Calculated properties

- ordered Mg₀.₅Cd₀.₂₅Zn₀.₂₅O [P4mm], (1 1 0)-oriented surface, slab thickness = 8.8 Å: PBEsol valence band maximum below the vacuum level 4.85 eV
- Cs2Se [Pnma], (001) surface, 16.0 Å film: LDA valence band maximum below the vacuum level 2.96 eV
- Si2CGe [Pmn21], (100) surface, 6.7 Å film: PBEsol valence band maximum below the vacuum level 4.97 eV
- tungsten disulphide [P6₃/mmc], free-standing 2D crystal, 1-layer slab: PBE valence band maximum below the vacuum level 5.57 eV; vs experimental value: WS2 (R3m): ionisation energy 5.74 eV (film, 1 layer)
- Cd₂MgTe₃ [Imm2], (0 1 0)-oriented surface, slab thickness = 20.6 Å: PBEsol valence band maximum below the vacuum level 5.53 eV
- MgZn2O3 [Imm2], (010) surface, 14.5 Å film: HSE06@PBE valence band maximum below the vacuum level 7.60 eV
- chalcopyrite copper indium selenide, (1 1 0)-oriented surface, slab thickness = 4.1 Å: LDA valence band maximum below the vacuum level 5.58 eV; vs experimental value: CuInSe2 (I-42d): ionisation energy 5.65 eV (single crystal, (011) face, photoelectron spectroscopy)
- O₂PbSn [P4/nmm], free-standing 2D crystal, 2 ML: PBE+D3(BJ) valence band maximum below the vacuum level 5.25 eV
- CuPt-ordered GaAs₀.₅Sb₀.₅ [R3m], (112̄0)-oriented surface, slab thickness = 6.4 Å: LDA valence band maximum below the vacuum level 4.91 eV
- GaS [P63mc], sheet, 2 layers: PBE+D3(BJ) valence band maximum below the vacuum level 5.94 eV; vs experimental value: GaS (P63/mmc): ionisation energy 6.5 eV
- ordered Sn₀.₇₅Ge₀.₂₅Se [Cm], free-standing 2D crystal, 2 ML: rev-vdW-DF2 (remark: doubtful) valence band maximum below the vacuum level 3.87 eV
- orthorhombic lead difluoride, (0 0 1)-oriented surface, slab thickness = 3.9 Å: PBE valence band maximum below the vacuum level 6.78 eV
- wurtzite GaP [P63mc], (11-20) surface, 5.7 Å film: rSCAN valence band maximum below the vacuum level 5.97 eV; vs experimental value: GaP (F-43m): ionisation energy 5.86 eV
- ordered Hf₀.₅Ti₀.₅O₂ [C2/m], (0 0 1)-oriented surface, slab thickness = 12.9 Å: PBEsol valence band maximum below the vacuum level 6.76 eV
- CHfK₄S₆ [Imm2], (0 1 0)-oriented surface, slab thickness = 5.7 Å: LDA valence band maximum below the vacuum level 4.03 eV
- ordered Ga₀.₄Al₀.₆As₀.₆Sb₀.₄ [Cm], (0 1 0)-oriented surface, slab thickness = 8.4 Å: PBE valence band maximum below the vacuum level 4.99 eV
- cotunnite-type calcium dihydride [Pnma], (0 1 0)-oriented surface, slab thickness = 8.9 Å: PBEsol valence band maximum below the vacuum level 4.46 eV
- ordered WS₁.₅Se₀.₅ [P2₁/m], free-standing 2D crystal, 2 ML: LDA valence band maximum below the vacuum level 5.70 eV
- indium(III) nitride, thin film exposing the (110) face, ≈11 Å thick, In → Sc substitution at the outermost In sites: PBEsol valence band maximum below the vacuum level 3.53 eV
- MoW3Se8, sheet: WC valence band maximum below the vacuum level 5.34 eV
- Pd3P2S8 [P-3m1], sheet, 1 layer: HSE06@PBE valence band maximum below the vacuum level 7.35 eV
- ordered Mg₀.₅Zn₀.₅O [I4₁/amd], (1 0 1)-oriented surface, slab thickness = 7.7 Å: PBE valence band maximum below the vacuum level 5.45 eV
- ordered Na₀.₅Li₀.₅H₂N [Fdd2], (0 1 0)-oriented surface, slab thickness = 6.3 Å: PBEsol valence band maximum below the vacuum level 3.88 eV
- ordered Ge₀.₅Si₀.₅O₂ [C222₁], (1 1 0)-oriented surface, slab thickness = 5.1 Å: PBE valence band maximum below the vacuum level 8.43 eV
- Pb4S2SeTe [C2/m], (100) surface, 7.0 Å film: PBE valence band maximum below the vacuum level 5.19 eV
- cadmium hafnate [R3c], (112̄0)-oriented surface, slab thickness = 8.3 Å: PBE valence band maximum below the vacuum level 6.27 eV
- AsGa₆P₃Sb₂ [C2], (1 0 0)-oriented surface, slab thickness = 18.4 Å: HSE06@PBE valence band maximum below the vacuum level 5.18 eV
- Pb3SSeTe [Imm2], (010) surface, 9.5 Å film: HSE06@PBE valence band maximum below the vacuum level 4.85 eV
- BiSbTe₃ [P2₁/m], free-standing 2D crystal, 2 ML: LDA valence band maximum below the vacuum level 5.09 eV
- BCsSe₃ [P2₁/c], (0 0 1)-oriented surface, slab thickness = 6.1 Å: HSE06@PBE valence band maximum below the vacuum level 5.11 eV
- gallium(II) telluride, free-standing 2D crystal: PBEsol valence band maximum below the vacuum level 5.36 eV
- PbS₃Sn₂ [P3̄m1], (101̄0)-oriented surface, slab thickness = 7.2 Å: PBEsol valence band maximum below the vacuum level 4.87 eV